First-principles data

Y6Ga2O [Fm-3m]; GGA-PBEsol (remark: without LO-TO splitting); top zone-centre optical mode 396 cm^-1
MgVO3 [Cmcm], biaxial ε∥ = +0.8%, (100) plane; CAM-B3LYP; magnetic moment per atom 0.20 μB per atom
CBr2Se4 [Pna2_1]; rVV10; directionally averaged hole effective mass (harmonic mean) 3.278 mₑ
Cs2LiInCl6 [Fm-3m]; r2SCANh; atomic volume 27.4 Å³ per atom; vs measured: Cs2LiInCl6 (R-3m): volume = 28.02 Å³/atom (diffraction)
Hf2ZrMoN2 [Amm2]; AM05; E_form -1.20 eV per atom
HgF (mercurous fluoride) [I4/mmm], pressurized to 0.5 GPa; optPBE-vdW (remark: without LO-TO splitting); top zone-centre optical mode 320 cm^-1
WMoO6 [P4/mmm]; LDA (remark: doubtful: it includes the strain energy of another functional's geometry); E_form -2.34 eV per atom
C7H3ClN2O2 [P-1], pressurized to 6 GPa; r2SCAN+D3(BJ); atomic volume 9.7 Å³ per atom; vs measured: C7H3ClN2O2 (P-1) at ambient pressure: volume = 12.91 Å³/atom (294 K, diffraction)
Sr2IrCd2 [C2/m]; r²SCAN; E_form -0.30 eV per atom
NaSn2As2 [R-3m], uniaxial strain ∥ [1-100]: +0.75%; r²SCAN (remark: doubtful: this method may have relaxed the cell to another structure than the given one); average DOS within approximately ±0.2 eV of the Fermi level 0.222 states/eV per atom; elastic strain energy -0.222 meV/atom; tension-positive uniaxial stress -0.386 GPa
Ag2Pd2SbAs [P4mm]; SevenNet-l3i5 (machine-learned potential); atomic volume 18.6 Å³ per atom
Ni2SnSb [P-6m2], biaxial ε∥ = +2.25%, (11-20) plane; MS1; atomic volume 17.0 Å³ per atom
GaSc2N3 [Imm2]; r²SCAN; onset energy of strong light absorption (abs. coeff. 10/μm) 3.768 eV; optical reflectivity at a wavelength of 589 nm 20.10 %; refractive index at a wavelength of 589 nm 2.625; 589 nm extinction coefficient 0.000; refractive index at a wavelength of 193 nm 2.190; 193 nm extinction coefficient 2.135
CsMnC3N3 [Fm-3m]; r²SCAN; magnetic moment per atom 0.12 μB per atom
chalcopyrite silver indium selenide, uniaxial strain ∥ [001]: +1.6%; GW (G0W0 from HSE06); onset energy of strong light absorption (abs. coeff. 10/μm) 2.270 eV; optical reflectivity at a wavelength of 589 nm 24.15 %; refractive index at a wavelength of 589 nm 2.873; 589 nm extinction coefficient 0.386; refractive index at a wavelength of 193 nm 2.277; 193 nm extinction coefficient 1.471; vs measured: unstrained AgInSe2 (chalcopyrite, I-42d): refractive index = 2.62 (at 10600 nm)
TaW3S5Se3 [Cm], +2% biaxial strain in the (100) plane, other dimensions held; vdW-DF-cx; calculated energy gap 0.00 eV
LuPo (lutetium polonide) [Fm-3m]; r²SCAN (remark: without LO-TO splitting); top zone-centre optical mode 122 cm^-1
rock-salt cobalt mononitride; HSE12s (remark: doubtful); calculated energy gap 0.47 eV
Ta2NbIr3Ga3 [Amm2], Amm2 ordering, 67% unlike pairs; GGA-PBEsol; average DOS within approximately ±0.4 eV of the Fermi level 0.373 states/eV per atom; energy relative to the Amm2 ordering with 0% unlike pairs 0.108 meV/atom
Fe2RuNi2Cu [C2], spins parallel; HSE; calculated energy gap 0.00 eV
RbLiMoO4 (rubidium lithium molybdate) [P6_3]; AM05 (remark: doubtful); electron band mass 5.07 mₑ
CdI2-type SiS2 [P-3m1], +6.75% shear strain between [0001] and [11-20]; r²SCAN; directionally averaged hole effective mass (harmonic mean) 0.527 mₑ
La2Pt2SiGe3 [Amm2], +3% uniaxial strain along [001]; GGA-PBEsol; atomic volume 20.4 Å³ per atom
Sc2Sn [P4/nmm]; PET-MAD-S 1.6 (machine-learned potential); incompressibility 68 GPa